First-principles data

PBE+U gives LiCoMn3O8 (R-3m) a lattice constant a of 5.745 Å and a lattice constant c of 15.30 Å.
optB88-vdW predicts that TaPtSe$_{4}$ (P2/m) (remark: doubtful: it includes the strain energy of another functional's geometry) has a formation energy of -0.47 eV/atom.
DFT-HSE06 predicts that Sc$_{2}$In$_{3}$AlN$_{6}$ (Pm) (+2% uniaxial strain along [100], other dimensions held) has a calculated smallest direct gap of 2.717 eV.
GFN1-xTB (tight binding) predicts that GeSi$_{3}$ (R3m) (+1% biaxial strain in the (0001) plane) (remark: without LO-TO splitting) has a highest zone-center phonon frequency of 426 cm-1. In the lab, Si0.75Ge0.25 (diamond-type random alloy, Fd-3m) shows a highest zone-centre phonon of 502 cm⁻¹ (film, 300 K, Raman scattering).
DFT-PBEsol gives MnFe$_{2}$CoNi$_{8}$ (C2/m) (-1% uniaxial strain along [100]) a density of states within about 0.4 eV of the Fermi level of 0.893 states/eV per atom, a spin polarisation near the Fermi level of -35.60 % and a largest spin moment on one atom of 3.087 μB.
MACE-MPA-0 (machine-learned potential) predicts that Mg$_{2}$GeZnO$_{4}$ (P4/mmm) has a lowest optical phonon at the zone centre (negative if imaginary) of -330.1 cm⁻¹.
MACE-MPA-0 (machine-learned potential) gives Sn4Ge9Si3 (Cm) a bulk modulus of 59 GPa.
DFT-PBEsol predicts that HfTiN (Cmmm) (+2.4% uniaxial strain along [010], other dimensions held) has a density of states within about 0.2 eV of the Fermi level of 0.473 states/eV per atom, an energy relative to the unstrained cell of 10.06 meV/atom and a uniaxial stress, positive in tension of 9.563 GPa.
revTPSS gives a 2D form of MnBi$_{2}$S$_{4}$ (+1% biaxial strain in its plane) a net magnetic moment of 0.71 μB/atom.
DFT-PBE gives YPb$_{2}$TaO$_{6}$ (Pmm2) a volume of 16.5 Å³/atom.
PET-OMat-S (machine-learned potential) gives zinc-blende ZnO (+3% uniaxial strain along [111], other dimensions held) a lowest optical phonon at the zone centre (negative if imaginary) of 335.5 cm⁻¹.
PET-OMat-S (machine-learned potential) predicts that TaNb$_{3}$As$_{2}$P$_{2}$ (Cm) (+2.25% biaxial strain in the (010) plane) has a volume of 17.4 Å³/atom.
GW (G₀W₀@PBE) gives MgHgCl$_{4}$ (P-4m2) (at 2 GPa) a calculated band gap of 3.76 eV.
DFT-PBE gives AlBNP (Pm) a volume of 11.8 Å³/atom.
rVV10 predicts that SnReS$_{3}$Se (P3m1) (at 1.5 GPa) has a lattice constant a of 3.608 Å, a lattice constant c of 11.35 Å, a density of 6.229 g/cm³, a mean distance to the nearest neighbour of 2.541 Å, a shortest distance from Sn to its first shell of neighbours of 2.585 Å and a longest distance from Sn to its first shell of neighbours of 2.691 Å.
RPBE predicts that wurtzite GaSb (remark: doubtful) has an elastic constant C44 of 23.32 GPa, a Poisson's ratio (Hill average) of 0.241, a Vickers hardness (empirical estimate) of 3.991 GPa, a longitudinal speed of sound in a polycrystal of 3.919 km/s, a transverse speed of sound in a polycrystal of 2.289 km/s and an elastic Debye temperature of 239.3 K. Measurements on GaSb (F-43m) find a Knoop hardness of 450 kgf/mm² (300 K), a longitudinal speed of sound of 4.26 km/s (298 K), a transverse speed of sound of 2.52 km/s and a Debye temperature of 266 K (referred to 0 K). Measurements on GaSb (sphalerite, F-43m) find a Poisson's ratio of 0.3.
PW91 predicts that Sr$_{2}$ZrTiO$_{6}$ (P4/mmm) (remark: doubtful) has a mean electron effective mass of 0.68 m_e.
DFT-PBE gives gahnite (ZnAl$_{2}$O$_{4}$) (-3% biaxial strain in the (001) plane) a lowest optical phonon at the zone centre (negative if imaginary) of 185.5 cm⁻¹, a mean electronic relative permittivity of 3.425, a long-wavelength refractive index (mean over directions) of 1.851 and a birefringence (extraordinary less ordinary index) of 0.030. In the lab, unstrained ZnAl2O4 (gahnite, Fd-3m) shows a refractive index of 1.78 (at 589 nm).
HSE06@PBE predicts that CsTlF$_{3}$ (Fm-3m) (+2% biaxial strain in the (001) plane) has a calculated smallest direct gap of 3.485 eV.
DFT-r2SCAN gives K3Li2VF9 (Amm2) a net magnetic moment of 0.07 μB/atom.
PBE+U gives Gd2Ir5NiC2 (P4/mbm) a largest spin moment on one atom of 6.880 μB.
DFT-r2SCAN gives TaNb$_{5}$N$_{6}$ (P3m1) a volume of 13.1 Å³/atom.
DFT (LDA) predicts that α-SnO (P4/nmm) (+0.5% biaxial strain in the (001) plane) has a volume of 16.8 Å³/atom. In experiments on unstrained SnO (P4/nmm), the volume is 17.46 Å³/atom (diffraction).
DFT-PBE gives NbN (Fm-3m) a density of states within about 0.2 eV of the Fermi level of 0.493 states/eV per atom.
DFT-PBEsol gives SrAl$_{2}$TiO$_{6}$ (P4/mmm) (on the lattice of SrAl2HfO6) (remark: doubtful) a hole mass (harmonic mean over directions) of 0.635 m_e.
rSCAN predicts that CsCl-type FeTi has a calculated band gap of 0.00 eV. When FeTi (Pm-3m) is measured, the band gap is 0 eV (CsCl type, a metal, no gap).
PET-OMAD-S (machine-learned potential) gives Hf2TiNbN4 (R3m) (+2% biaxial strain in the (0001) plane) an energy relative to the unstrained cell of 8.690 meV/atom and a mean in-plane stress, positive in tension of 6.422 GPa.
DFT-PBE predicts that Ni2In3 (P-3m1) has a density of states within about 0.2 eV of the Fermi level of 0.324 states/eV per atom.
DFT-PBEsol gives In2PAs (Pm) an energy relative to the Pm order with 44% unlike pairs of -0.429 meV/atom.
DFT-PBEsol predicts that a 2D form of SbInSe$_{2}$Te (on the lattice of SbGaSe2Te) (remark: doubtful) has an electron affinity of 3.99 eV.
DFT-PBEsol gives Ga3AsSb2 (I-4m2) (+1.5% biaxial strain in the (001) plane) a strain normal to the (001) plane of -1.463 %.
DFT-PBEsol gives normal spinel MgIn$_{2}$O$_{4}$ a mean distance to the nearest neighbour of 2.076 Å, a lattice constant a of 8.947 Å and a mean distance from the In site to its 6 nearest neighbours of 2.183 Å. In experiments on it, a = 8.81 Å (spinel, inverse spinel).